monoclinic barium strontium titanium oxide Ba2SrTi3O9 [Pm, no. 6]
functional: GGA-PBE
shortest Sr–neighbor distance in the first coordination shell: 2.651 Å
d_max from Sr to its first coordination shell: 3.024 Å

HfZr2N3 [P2/m]
functional: SevenNet-0 (machine-learned potential)
mean atomic volume: 12.1 Å^3/atom

PtNi3Ge2Si2 [Pm], +4.5% biaxial strain in the (001) plane
functional: SevenNet-0 (machine-learned potential)
mean atomic volume: 14.0 Å^3/atom

orthorhombic cesium rubidium iron arsenide CsRbFe4As4 [Cmmm, no. 65], -2.4% (100) biaxial strain
functional: DFT-LDA
remark: doubtful: it includes the strain energy of another functional's geometry
strain energy: -12.70 meV atom⁻¹

Cd5SeTe4 [I4/mmm]
functional: PET-OMAD-S (machine-learned potential)
remark: without LO-TO splitting
highest optical phonon frequency at Γ: 145 cm^-1

monoclinic copper pyroarsenate [C2, no. 5]
functional: GGA-PBE
remark: not the ground state
mean atomic volume: 13.3 Å^3/atom
experiment: Cu2As2O7 (C2/c): volume 12.40 Å³/atom (293 K, diffraction)

monoclinic aluminum indium nitride AlInN2 [P2/m, no. 10], P2/m configuration, 56% heteroatomic pairs
functional: PBE0@PBE
calculated minimum vertical band gap: 3.750 eV
experiment: Al0.5In0.5N (alloy, wurtzite, P63mc): optical gap 2.56 eV (film, sputtered on sapphire, degenerate n-type 10^20-10^21 cm-3, Burstein-Moss shifted)

GeSi2 [P3m1]
functional: PET-OMAD-S (machine-learned potential)
mean atomic volume: 20.8 Å^3/atom

orthorhombic Mn-Pt-Ni compound Mn2PtNi5 [Pmmm, no. 47]
functional: GGA-PBEsol
crystal density: 10.86 g/cm³
mean nearest-neighbour (NN) spacing: 2.489 Å
a-axis lattice constant: 3.577 Å
lattice parameter b: 3.590 Å
c lattice constant: 7.128 Å
⟨dNN⟩ (Pt site, 12-fold coordination): 2.563 Å

tetragonal Ce2SnSiO8 [I-4m2, no. 119], -2% (110) biaxial strain
functional: GGA-PBE
out-of-plane strain ε⊥ for the (110) orientation: 2.775 %

aluminium iodide, 2D sheet
functional: r²SCAN
IP: 6.47 eV

BC8 tin, uniaxial strain ε = -1% along [001]
functional: GGA-PBEsol
crystal density: 6.303 g/cm³
mean nearest-neighbour (NN) spacing: 2.847 Å
shortest Sn–neighbor distance in the first coordination shell: 2.847 Å
d_max from Sn to its first coordination shell: 2.851 Å
average strain perpendicular to the loading direction: 0.310 %
experiment: unstrained Sn (phase not stated): density 7.3 g/cm³ (293 K, higher of two allotrope values)

Cd2Zn3Se2Te3 [Cm]
functional: r²SCAN
⟨dNN⟩ (Zn site, 4-fold coordination): 2.596 Å

monoclinic hafnium platinum sulfide HfPtS4 [P2/m, no. 10], uniaxial strain ε = +1.5% along [100]
functional: PBE+D3(BJ)
d_max from Pt to its first coordination shell: 2.439 Å
average strain perpendicular to the loading direction: -0.156 %

tetragonal yttrium tetraboride [P4/mbm, no. 127]
functional: GGA-PBE
remark: doubtful: it includes the strain energy of another functional's geometry
ΔEf: -0.61 eV atom⁻¹
experiment: formation enthalpy -261.7 kJ/mol, or -0.5425 eV/atom (UB4 type, 298 K, reaction calorimetry with Pt)

Ag3Br2I [I4/mmm]
functional: GFN1-xTB (tight binding)
mean atomic volume: 26.5 Å^3/atom

orthorhombic YAgSTe [Pmm2, no. 25], +1% (001) biaxial strain
functional: r²SCAN
mean atomic volume: 26.2 Å^3/atom

trigonal silver copper chloride AgCuCl2 [P3m1, no. 156], 6 GPa
functional: GGA-PBE
volume strain εV: -14.07 %

Na2ReMoO6 [R-3], +3.6% shear strain between [1-100] and [0001]
functional: SevenNet-0 (machine-learned potential)
strain energy: 1.458 meV atom⁻¹
shearing stress: 1.201 GPa

MgZn5O6 [R3], -2% biaxial strain in the (0001) plane
functional: GGA-PBE
harmonic average of the effective mass of holes over crystal directions: 0.633 m0

InP [R-3m]
functional: GFN1-xTB (tight binding)
mean atomic volume: 27.7 Å^3/atom
experiment: InP (F-43m): volume 25.03 Å³/atom (diffraction)

Al4Se3Te3 [P2/m], -1.5% biaxial strain in the (001) plane
functional: PBE+D3(BJ)
mean atomic volume: 23.4 Å^3/atom

hexagonal lithium silver phosphide Li2AgP [P6_3/mmc, no. 194], 4.5 GPa
functional: TPSS
electronic density of states near the Fermi level (within about 0.2 eV): 0.075 states/eV per atom

InGa [Pm-3m]
functional: WC
remark: doubtful: it includes the strain energy of another functional's geometry
E − E(C2/m): -8.01 meV atom⁻¹